{"compound": "NiCo4Si10", "space_group": "R-3m", "system": "+1.6% biaxial strain in the (10-10) plane", "method": "PET-OMAD-S (machine-learned potential)", "volume [Å3/atom]": 12.8}
{"compound": "4H-SiC", "space_group": "P63mc", "system": "at 10 GPa", "method": "GFN1-xTB (tight binding)", "computed smallest valence-to-conduction band gap at the same k-point [eV]": 3.132, "lab value": "SiC (3C, F-43m) at ambient pressure: smallest direct gap = 6.0 eV (298 K)"}
{"compound": "Zr4SSe7", "space_group": "C2", "method": "DFT (LDA)", "computed E_g [eV]": 1.28}
{"compound": "Cu5Au3Sb8", "space_group": "P-3m1", "system": "-2% biaxial strain in the (0001) plane", "method": "DFT (r2SCAN)", "lattice parameter a [Å]": 4.193, "c-axis lattice parameter [Å]": 21.53, "mass per unit volume [g cm⁻³]": 9.534, "average distance from each atom to its closest neighbor [Å]": 2.687, "shortest Au nearest-neighbour distance [Å]": 2.739, "first-shell Au bond distance (max.) [Å]": 2.860}
{"compound": "BiTl", "space_group": "R-3m", "method": "DFT (PBEsol)", "mass per unit volume [g cm⁻³]": 11.51, "average distance from each atom to its closest neighbor [Å]": 3.453, "lattice parameter a [Å]": 3.453, "c-axis lattice parameter [Å]": 17.33, "shortest interatomic distance involving Bi [Å]": 3.453}
{"compound": "CuNb2", "space_group": "P4/mmm", "system": "on the lattice of Ga2Cu", "method": "DFT (r2SCAN)", "mean density of states in a window of roughly ±0.2 eV centred on E_F [states/eV per atom]": 0.610, "average v_F [10⁵ m/s]": 5.007}
{"compound": "RhCo2Ni", "space_group": "P3m1", "method": "MACE-MPA-0 (machine-learned potential)", "formation energy from the elements [eV/atom]": 0.06}
{"compound": "B1 silver(I) chloride", "method": "DFT (PBEsol)", "volume [Å3/atom]": 20.2, "lab value": "volume = 21.33 Å³/atom (diffraction)"}
{"compound": "In2Sc2YN5", "space_group": "R-3m", "system": "-1% uniaxial strain along [1-100]", "method": "MACE-MPA-0+D3(BJ) (machine-learned potential)", "elastic strain energy [meV per atom]": 1.176, "stress along the uniaxial loading direction (positive for tension) [GPa]": -3.051}
{"compound": "ordered Si1.5Ge3.5C", "space_group": "Cm", "method": "PET-OMAD-S (machine-learned potential)", "remark": "without LO-TO splitting", "top zone-centre optical mode [cm^-1]": 623}
{"compound": "RbCdCoF5", "space_group": "Imma", "method": "PBE+U", "highest spin magnetic moment among all atomic sites [μ_B]": 2.780}
{"compound": "SbBP2", "space_group": "P3m1", "method": "LDA (VWN)", "mean density of states in a window of roughly ±0.2 eV centred on E_F [states/eV per atom]": 0.251, "average v_F [10⁵ m/s]": 11.75}